Formula	Space group	Case	Theory	Remark	Result	observed
ScIn2AlO6	Cm	-	PBE	-	heat of formation -2.29 eV per atom	-
ordered In0.5Ga0.5Se	R3m	(0001) in-plane biaxial strain of +3%	HSE06@PBE	doubtful: the step to a band edge, which was taken from another method's bands, may not hold here	calculated bandgap 0.00 eV	-
InAl2P3	P3m1	-	PBE	-	mh* (harmonic average over directions) 0.307 m0; isotropic shear modulus μ (Hill approximation) 41.09 GPa; polycrystalline Young's modulus (Hill) 104.0 GPa; elastic tensor component C11 135.5 GPa; elastic tensor component C12 46.21 GPa	-
MgCdTe2	P4/mmm	-0.5% uniaxial strain along [001]	r2SCAN	-	lowest zone-center optical phonon frequency (negative if imaginary) 33.20 cm^-1	-
In2AlAs3	P3m1	-	PBE+D3	-	cell volume per atom 26.8 Å^3/atom	-
BaPb2Zr3O9	Amm2	+3% uniaxial strain along [100]	PBE	-	calculated min. direct gap 3.342 eV	-
Cr4S3Se3	R3	+1.6% uniaxial strain along [0001]	PBE	-	net magnetization 0.00 μ_B/atom	-
PrBC	I4mm	-	PET-OMat-S (machine-learned potential)	without LO-TO splitting	highest-frequency Γ mode without LO–TO splitting 1430 cm^-1	-
Li2TaNbO6	R-3	pressurized to 6 GPa	CHGNet 0.3.0 (machine-learned potential)	-	cell volume per atom 10.6 Å^3/atom	-
CdSn5Se6	Cmm2	-	PBEsol	doubtful: it includes the strain energy of another functional's geometry	heat of formation -0.29 eV per atom	-
Al5Sb4Bi	R3m	-	PET-OMat-S (machine-learned potential)	-	heat of formation -0.09 eV per atom	-
ordered InSb0.25As0.75	P3m1	-	PBEsol	-	cell volume per atom 29.6 Å^3/atom	-
tetragonal potassium chlorostannate	-	-	PET-OMat-S (machine-learned potential)	-	cell volume per atom 30.3 Å^3/atom	volume 27.61 Å³/atom (diffraction)
Si3CGe2	Imm2	(001) in-plane biaxial strain of +3%	PBEsol	-	cell length a 3.707 Å; length of lattice vector b 11.27 Å; unit-cell edge length c 5.032 Å; mass per unit volume 3.816 g cm⁻³; mean nearest-neighbour (NN) spacing 2.097 Å; minimum first-shell coordination distance d_min of C 1.916 Å	-
InGaAsP	Cm	-	PBE	-	mass per unit volume 4.827 g cm⁻³; mean nearest-neighbour (NN) spacing 2.472 Å; cell length a 13.57 Å; length of lattice vector b 8.224 Å; unit-cell edge length c 9.855 Å; lattice parameter β (conventional cell) 133.4 °	-
ZrWC	Pm	-	PBEsol	-	mass per unit volume 12.16 g cm⁻³; mean nearest-neighbour (NN) spacing 2.363 Å; cell length a 5.502 Å; length of lattice vector b 5.139 Å; unit-cell edge length c 5.545 Å; lattice parameter β (conventional cell) 90.43 °	-
GST-124	-	isolated sheet, at the lattice parameters of SnSb2Te4	RPBE	-	valence band maximum below the vacuum level 4.82 eV	-
Cs4BiTaCl12	R-3m	-	HSE06	-	calculated min. direct gap 2.025 eV	-
NbWS3Se	C2/m	(100) in-plane biaxial strain of -1.5%	GFN1-xTB (tight binding)	-	⟨σ∥⟩ (tension positive) -2.652 GPa	-
indium mononitride	-	-	PBE0	-	calculated min. direct gap 1.189 eV	band gap 0.7 eV (300 K, direct)
rutile TiO2	P42/mnm	-	GFN1-xTB (tight binding)	-	cell volume per atom 9.3 Å^3/atom	volume 10.41 Å³/atom (diffraction)
InAlO3	R3c	-	HSE06@PBE	-	calculated min. direct gap 4.037 eV	-
InGaSeTe	R3m	(0001) in-plane biaxial strain of -1%	PBE+D3(BJ)	-	cell length a 4.010 Å; unit-cell edge length c 25.21 Å; mass per unit volume 5.548 g cm⁻³; mean nearest-neighbour (NN) spacing 2.631 Å; minimum first-shell coordination distance d_min of Te 2.792 Å; maximum distance from Te to its first-shell neighbors 2.792 Å	-
K3P	P63/mmc	-	PET-OMAD-S (machine-learned potential)	-	cell volume per atom 34.1 Å^3/atom	-
SrMnO3	C2221	-	LAK	not the ground state	maximum spin magnetic moment on a single atom 2.842 Bohr magnetons	ordered moment 2.27 μB (4-layer polytype, for Mn, neutron powder diffraction)
ScGaO3	R32	-	LDA	doubtful: it includes the strain energy of another functional's geometry	heat of formation -2.98 eV per atom	-
Mg2CdZnO4	R-3m	-	PBEsol	-	cell volume per atom 10.3 Å^3/atom	-
Pb3ZrTi2O9	Pm	-	MACE-MPA-0+D3(BJ) (machine-learned potential)	-	heat of formation -2.55 eV per atom	-
Nb3Se4	-	isolated sheet, at the lattice parameters of Bi3Se4	PBE	-	D(E) averaged from about 0.2 eV below to about 0.2 eV above EF 0.923 states/eV per atom	-
cuprite dicopper oxide	-	(110) in-plane biaxial strain of +1.6%	PBE	-	strain energy per atom 0.933 meV atom⁻¹; ⟨σ∥⟩ (tension positive) 0.754 GPa	-
Li2Be2SiS	P4mm	-	RPBE	doubtful	conduction-band effective mass 2.15 m0	-
manganese(IV) oxide	P4_2nm	(001) in-plane biaxial strain of -1%	PBE	-	calculated bandgap 0.43 eV	unstrained MnO2 (β): band gap 0.26 eV (thermal gap from intrinsic conduction, intrinsic conductivity vs temperature)